DFT results

PtAgCu6 (space group P4/mmm)
functional: r2SCAN+rVV10
mean atomic volume: 13 Å3/atom

Nb2C (space group P-3m1), -3.6% uniaxial strain along [0001]
functional: MS1
mean atomic volume: 14 Å3/atom

TaPd4 (space group I4/m)
functional: MACE-MPA-0 (machine-learned potential)
mean atomic volume: 16 Å3/atom

ordered Sn0.375Ge0.25Si0.375 (space group Cm)
functional: DFT (LDA)
mean atomic volume: 25 Å3/atom

Ni4AgSb (space group C2/m)
functional: r2SCAN+rVV10
mean atomic volume: 13 Å3/atom

BaSrNiGa (space group R3m), at 2 GPa
functional: PET-MAD-S 1.6 (machine-learned potential)
mean atomic volume: 31 Å3/atom

Bi2O2Se (space group I4/mmm)
functional: DFT-r2SCAN
mean atomic volume: 19 Å3/atom
experiment: volume = 18.49 Å³/atom (diffraction)

CaAgInSi2 (space group I-4m2)
functional: rev-vdW-DF2
mean atomic volume: 21 Å3/atom